| Compound | Symmetry | System | measured | Functional | Remark | Result |
|---|---|---|---|---|---|---|
| Hf3N4Nb | C2/m | - | - | SevenNet-0 (machine-learned potential) | - | formation energy -1.62 eV/atom |
| Ag3BrCrO4 | P4/nmm | - | - | DFT (LDA) | doubtful | mean electronic relative permittivity 7.783; long-wavelength refractive index (mean over directions) 2.790 |
| hcp titanium(0001) surface | - | 18.6 Å film | work function 4.45 eV ((0001) face) | DFT-PBEsol | - | work function 3.91 eV |
| Ge3N8Si3 | P-6 | O-on-N substitution (ON) (next to 3 Ge), 6.25% O | - | MS2 | - | computed widest gap near the Fermi level 2.699 eV; computed gap between filled and empty levels 0.000 eV |
| ferroelectric lithium niobate | R3c | - | optical gap 3.78 eV | r2SCAN+rVV10 | - | computed band gap 4.00 eV |
| K2Au3 | - | (100) film, about 7 Å thick | - | DFT-PBEsol | - | work function 3.22 eV |
| BeTa2 | I4/mcm | - | - | MACE-MPA-0 (machine-learned potential) | - | volume 14.9 Å³/atom |
| In6SSe2Te3 | Cm | 2D form, 1 layer | - | DFT-r2SCAN | - | computed band gap 1.47 eV |